DFT results

| Crystal | Symmetry | Functional | Result | experiment |
|---|---|---|---|---|
| Hf4Fe3Ru | #123 | r2SCAN | highest spin moment in any atom-centred sphere 1.16 μ_B | - |
| MnCo5Ga6 | #71 | r2SCAN | highest spin moment in any atom-centred sphere 3.36 μ_B | - |
| V3Sn | Pm-3n | r2SCAN | highest spin moment in any atom-centred sphere 1.51 μ_B | - |
| EuGa2Se4 | #66 | r²SCAN+rVV10 | highest spin moment in any atom-centred sphere 6.90 μ_B | - |
| Cu3CrTe3S | #160 | r2SCAN | highest spin moment in any atom-centred sphere 2.20 μ_B | - |
| Rb3WCl7 | #127 | r²SCAN+U+rVV10 | highest spin moment in any atom-centred sphere 1.25 μ_B; energy by which the best altermagnetic configuration is favored over the best non-altermagnetic one -0.5 meV per magnetic atom | - |
| Ba3BiRu2O9 | #15 | r2SCAN | highest spin moment in any atom-centred sphere 1.38 μ_B; energy by which the best altermagnetic configuration is favored over the best non-altermagnetic one -129 meV per magnetic atom | - |
| Mn3Ti5O16 | #8 | r²SCAN+U | highest spin moment in any atom-centred sphere 2.63 μ_B | - |
| MnPd8Ge2 | #8 | r2SCAN | highest spin moment in any atom-centred sphere 4.17 μ_B | - |
| Lu2MnSe4 | #227 | r²SCAN+rVV10 | highest spin moment in any atom-centred sphere 4.33 μ_B | - |
| CrHfTaO6 | #102 | r²SCAN+U | highest spin moment in any atom-centred sphere 2.46 μ_B; energy by which the best altermagnetic configuration is favored over the best non-altermagnetic one -0.9 meV per magnetic atom | - |
| MgV2O4 | #8 | r²SCAN+U | highest spin moment in any atom-centred sphere 1.50 μ_B | MgV2O4 (tetragonally distorted spinel, I-4m2): ordered moment 0.47 μB (for V, neutron diffraction) |
| LaCrO3 | #62 | r²SCAN+U | highest spin moment in any atom-centred sphere 2.37 μ_B; average spin splitting within 1 eV below the valence band maximum 0.017 eV; average spin splitting within 1 eV above the conduction band minimum 0.008 eV; energy by which the best altermagnetic configuration is favored over the best non-altermagnetic one 9.0 meV per magnetic atom | ordered moment 2.8 μB (powder, for Cr, neutron diffraction) |
| Sr2NiN2 | #139 | r2SCAN | highest spin moment in any atom-centred sphere 1.06 μ_B | - |
| Co3O4 | Fd-3m | r²SCAN+U | highest spin moment in any atom-centred sphere 2.45 μ_B | ordered moment 3.02 μB (normal spinel, for Co) |
| Ti5ZnBi2 | #140 | r2SCAN | highest spin moment in any atom-centred sphere 0.55 μ_B | - |